Simulation summary

- Ta3Ni4 (I4/mmm): OFR2 average DOS within approximately ±0.2 eV of the Fermi level 0.500 states/eV per atom
- AlB2-type CrB2 (P6/mmm), -1% biaxial strain in the (0001) plane: LDA average DOS within approximately ±0.2 eV of the Fermi level 0.833 states/eV per atom, mean magnitude of the group velocity on the Fermi surface 2.875 10⁵ m/s, DOS spin polarization near EF 37.39 %, highest spin magnetic moment among all atomic sites 0.363 Bohr magnetons [experiment: unstrained CrB2 (hexagonal C32 (AlB2-type), P6/mmm): ordered moment = 0.5 μB (single crystal, for Cr, neutron scattering)]
- tetragonal Ga2CoFeV2Mo2 (No. 115), cell parameters taken from Mo2Mn2FeCoGa2: BEEF-vdW average DOS within approximately ±0.2 eV of the Fermi level 0.900 states/eV per atom, DOS spin polarization near EF -50.19 %, highest spin magnetic moment among all atomic sites 1.224 Bohr magnetons
- hexagonal CuY3Mg3Si2 (No. 189): LDA average DOS within approximately ±0.2 eV of the Fermi level 0.295 states/eV per atom
- Sr3RuO6 (C2/m), -1.5% uniaxial strain along [100]: TM average DOS within approximately ±0.2 eV of the Fermi level 0.447 states/eV per atom, DOS spin polarization near EF 99.71 %, highest spin magnetic moment among all atomic sites 1.336 Bohr magnetons
- tetragonal PdPtCaGe2 (No. 119): SCAN+rVV10 average DOS within approximately ±0.2 eV of the Fermi level 0.485 states/eV per atom
- tetragonal AlGaMg6 (No. 123): r²SCAN average DOS within approximately ±0.2 eV of the Fermi level 0.369 states/eV per atom
- tetragonal Ni4MnY2As3 (No. 115): r²SCAN average DOS within approximately ±0.2 eV of the Fermi level 0.532 states/eV per atom, DOS spin polarization near EF 9.73 %, highest spin magnetic moment among all atomic sites 3.659 Bohr magnetons